First-principles data

rock-salt ZrN (Fm-3m) | r2SCAN meta-GGA | cell volume per atom: 12.1 Å³ per atom [observed: volume = 11.99 Å³/atom (diffraction)]
Hf3CoRu2B3 (Amm2) | SevenNet-0 (machine-learned potential) | cell volume per atom: 12.7 Å³ per atom
CsRbSnBr6 (F-43m) | revTPSS | cell volume per atom: 36.9 Å³ per atom
AlGa3P2As2 (R3m) | PET-OMat-S (machine-learned potential) | cell volume per atom: 22.3 Å³ per atom
InGaPAs (Cm) | DFT (PBEsol) | cell volume per atom: 24.0 Å³ per atom
tetragonal TlInSe2 | MACE-MPA-0 (machine-learned potential) | cell volume per atom: 30.2 Å³ per atom [observed: volume = 27.90 Å³/atom (diffraction)]
Zr2SnPtS8 (C2/m) | rev-vdW-DF2 | cell volume per atom: 22.3 Å³ per atom
Ba2HfPbO6 (P4/mmm) | SevenNet-l3i5 (machine-learned potential) | cell volume per atom: 15.6 Å³ per atom
Hf2ZrS4Te2 (C2/m) | vdW-DF-C09 | cell volume per atom: 25.0 Å³ per atom
Na2Ga2SiGe3O12 (P1) | MACE-MPA-0 (machine-learned potential) | cell volume per atom: 11.7 Å³ per atom
KSnAs (P6_3mc) | rev-vdW-DF2 | cell volume per atom: 32.4 Å³ per atom [observed: volume = 31.13 Å³/atom (diffraction)]
Si3C (R3m) | MEAM (force field) (remark: doubtful: it relaxed to a cell whose proportions differ from the given one's by over 8%) | cell volume per atom: 15.3 Å³ per atom